First-principles data

According to PBEsol, ordered Sr0.5Ca0.5Te (R3m) has an average volume per atom of 33.8 A^3/atom.
At the SevenNet-l3i5 (machine-learned potential) level, MgZn4Se2Te3 (I-4m2) (+2.4% uniaxial strain along [001]) shows an average volume per atom of 28.1 A^3/atom.
According to r2SCAN+rVV10, ZrCuIn (P63/mmc) has an average volume per atom of 18.1 A^3/atom.
According to r2SCAN, Be3 Mg1 S3 Se1 (P3m1) has an average volume per atom of 17.1 A^3/atom.
At the r2SCAN level, BaMg2Cu2 (I4/mmm) (-0.75% uniaxial strain along [001]) shows an average volume per atom of 23.5 A^3/atom.
At the PET-OMat-S (machine-learned potential) level, Al3 Rh1 S6 (R-3) shows an average volume per atom of 17.8 A^3/atom.
According to r2SCAN, K1 Li1 S2 Zn1 (I-4m2) has an average volume per atom of 20.5 A^3/atom.
At the r2SCAN+SOC level, SnPb3C2Ge2 (Pmm2) (+0.8% biaxial strain in the (001) plane) shows an average volume per atom of 24.3 A^3/atom.
According to OFR2, Mo4 Ta1 (I4/m) (+3.6% equibiaxial strain in (001)) has an average volume per atom of 16.6 A^3/atom.
At the PET-OMAD-S (machine-learned potential) level, ordered W0.5Mo0.5Ru (P4/mmm) shows an average volume per atom of 14.4 A^3/atom.
At the rSCAN level, Nb1 Pd1 Si1 (P6_3/mmc) shows an average volume per atom of 15.2 A^3/atom.
According to r2SCAN, Ga5 In2 Sb7 (R3m) has an average volume per atom of 30.7 A^3/atom.
According to PBEsol, Hf1 Ti2 Zn1 (I4/mmm) has an average volume per atom of 16.8 A^3/atom.
According to HSE06, Cl6 Li1 Rb1 Sn1 (P312) (-1.6% equibiaxial strain in (0001)) has an average volume per atom of 30.2 A^3/atom.
According to r2SCAN, F2 I1 Rb1 (C2/m) has an average volume per atom of 28.8 A^3/atom.
At the r2SCAN+rVV10 level, O4 Si1 Zn2 (Imma) shows an average volume per atom of 9.7 A^3/atom. In experiments on O4 Si1 Zn2 (R-3), the volume is 12.46 Å³/atom (diffraction).
At the r2SCAN+rVV10 level, NiPSe3 (C2/m) (+3.6% biaxial strain in the (001) plane) (remark: not the ground state) shows an average volume per atom of 22.8 A^3/atom.
According to PBEsol, Cl1 Hg1 I1 O2 Pb1 Sr1 (Cm) has an average volume per atom of 23.9 A^3/atom.
According to PBEsol, Cu1 La1 Y1 (Cmcm) has an average volume per atom of 26.1 A^3/atom.
According to GFN1-xTB (tight binding), C4 Si3 Ta1 (R3m) has an average volume per atom of 11.9 A^3/atom.
According to PET-OMat-S (machine-learned potential), MgSiN2 (R3m) has an average volume per atom of 11.1 A^3/atom.
According to HSE06, RuPb2 (I4/mcm) (at 6 GPa) has an average volume per atom of 20.3 A^3/atom.
According to PET-OMat-S (machine-learned potential), Nb1 W1 (Cmm2) has an average volume per atom of 17.1 A^3/atom.
According to HSE06, Ag1 Bi1 In2 Ni1 Sb1 (C2) has an average volume per atom of 22.0 A^3/atom.
At the r2SCAN level, SnSi2Ge2 (Cm) (at 1 GPa) shows an average volume per atom of 23.5 A^3/atom.
At the SevenNet-l3i5 (machine-learned potential) level, Au1 Ni1 Ta1 Ti1 (P4mm) shows an average volume per atom of 16.0 A^3/atom.
According to SevenNet-0 (machine-learned potential), BaSnF6 (R-3m) (+2% uniaxial strain along [11-20]) has an average volume per atom of 16.1 A^3/atom.
At the r2SCAN level, Ga2 Ir2 Mg1 Y1 (P-3m1) shows an average volume per atom of 17.6 A^3/atom.
At the r2SCAN level, Ge4 Ni2 V1 Zr1 (P4mm) shows an average volume per atom of 14.9 A^3/atom.
At the rev-vdW-DF2 level, Al1 B1 N2 (Pc) (uniaxial strain ε = +1.5% along [001]) shows an average volume per atom of 9.2 A^3/atom.
According to PBEsol, Ag2 Ba1 Sb4 (Fddd) has an average volume per atom of 29.3 A^3/atom.
According to PBEsol+D3(BJ), HgZn4Se4Te (Imm2) has an average volume per atom of 23.8 A^3/atom.